Ba4CuPdSi6 in Fmm2 | DFT (r2SCAN) | volume 25.5 Å³/atom
AgGaP2Se6 in P-31c | HSE06+D3 | volume 24.0 Å³/atom; vs measured: volume = 23.44 Å³/atom (diffraction)
ordered Sn0.5Ge0.5Bi2Te4 in Cm, +3% uniaxial strain parallel to [010] | MACE-MPA-0+D3(BJ) (machine-learned potential) | energy relative to the unstrained cell 3.081 meV/atom | uniaxial stress, positive in tension 1.006 GPa
ordered Al0.5Ga0.5VO4 in Cm | hybrid DFT (HSE06) | theoretical smallest direct gap 3.792 eV
ZrMo2SiC4 in P3m1, +0.5% equibiaxial strain in (11-20) | DFT (r2SCAN) | volume 13.0 Å³/atom
Na2ZnSiSe4 in I-4, under an applied pressure of 2 GPa | vdW-DF | hole mass (harmonic mean over directions) 0.548 m_e
Ti2MnIr2NiAl2 in P-4m2 | hybrid DFT (HSE06) | volume 13.3 Å³/atom
CoPt2Ni8 in C2/m, +1% (010) biaxial strain, out-of-plane dimension fixed | HISS | density of states within about 0.4 eV of the Fermi level 0.274 states/eV per atom | spin polarisation near the Fermi level -24.56 % | largest spin moment on one atom 2.391 μB
La2YScO6 in P-6m2, -3% [0001] uniaxial strain, lateral dimensions fixed | DFT (PBEsol) | theoretical smallest direct gap 1.599 eV
TiCl3, freestanding sheet | r2SCAN+rVV10 | theoretical band gap 0.54 eV
Na2MnSnTe4 in P-4 | DFT (r2SCAN) (remark: doubtful: it relaxed to a cell whose proportions differ from the given one's by over 8%) | theoretical band gap 1.26 eV
Sc2Ru4GaSn in P4/mmm | DFT (PBEsol) | volume 15.3 Å³/atom
TlSnGaF6 in P3 | rev-vdW-DF2 | density 5.738 g/cm³ | mean distance to the nearest neighbour 2.054 Å | lattice constant a 5.753 Å | lattice constant c 5.117 Å | mean distance from the Tl site to its 9 nearest neighbours 2.934 Å
Ba4CuAuSi6 in Fmm2 | hybrid DFT (HSE06) | density of states within about 0.4 eV of the Fermi level 0.208 states/eV per atom
C8O4Se2 in Pca2_1, lattice parameters set to C8O4S2 values | rVV10 | mean electron mass 2.52 m_e
R-phase BiFeO3, strained +3.6% in shear between [1-100] and [11-20] | DFT (r2SCAN) | mean electron mass 3.78 m_e